DFT results

Crystal & Symmetry & System & Method & Result & observed \\
\hline
SnCdGe2O4 & No. 107 & at the lattice parameters of MgSnGe2O4 & GGA-PBEsol & calculated lowest direct bandgap 0.988 eV & - \\
LiPdGa2 & Fm-3m & +1.6% biaxial strain in the (001) plane & GGA-PBE & N(E) within ~0.2 eV of E_F 0.241 states/eV per atom; avg. Fermi velocity v_F 10.22 10⁵ m/s & - \\
B2 CuTi & No. 221 & - & EAM (force field) & cell volume per atom 14.7 A^3/atom & CuTi (P4/mmm): volume 14.08 Å³/atom (diffraction) \\
hexagonal BN & - & +1% (0001) biaxial strain & GW (G₀W₀@PBE) & calculated band gap 4.97 eV & unstrained BN (hexagonal, P63/mmc): band gap 6.4 eV (approximate) \\
Ti4GeSi7 & No. 5 & -3.6% uniaxial strain parallel to [010] & r²SCAN & N(E) within ~0.4 eV of E_F 0.326 states/eV per atom & - \\
Rb4SnS4 & P-43m & - & GGA-PBE & min. optical phonon freq. at Γ (imag. as negative) 30.96 cm⁻¹ & - \\
PtNiSi2 & Pmc21 & +2% biaxial strain in the (010) plane & PET-OMat-S (machine-learned potential) & cell volume per atom 14.0 A^3/atom & - \\
MnS & No. 194 & -3.6% uniaxial strain parallel to [0001] & PET-OMat-S (machine-learned potential) & elastic strain energy 7.059 meV/atom; σ (uniaxial, tension positive) -5.080 GPa & - \\